PBE0@PBE gives the yttrium niobium oxide YNbO<sub>4</sub> in P2/c, No. 13 a theoretical minimum direct band gap of 6.494 eV. As measured, YNbO4 (C2/c) has a band gap of 4.1 eV.
HSE06 predicts that the (11-20) facet of SnCSi in P3m1, No. 156 (7.3 Å thick layer) (remark: doubtful: the step to a band edge, which was taken from another method's bands, may not hold here) has a theoretical minimum direct band gap of 0.856 eV.
HSE06@PBE gives the (1 0 0) facet of hafnium oxide HfO<sub>2</sub> in Pca2<sub>1</sub>, No. 29 (10.4 Å thick layer) a theoretical minimum direct band gap of 5.991 eV. In the lab, bulk HfO2 (monoclinic, P21/c) shows a smallest direct gap of 5.61 eV (powder, 300 K, diffuse reflectance).
LAK gives the (10-10) facet of wurtzite MgS in P6<sub>3</sub>mc, No. 186 (13.9 Å thick layer) a theoretical minimum direct band gap of 4.036 eV.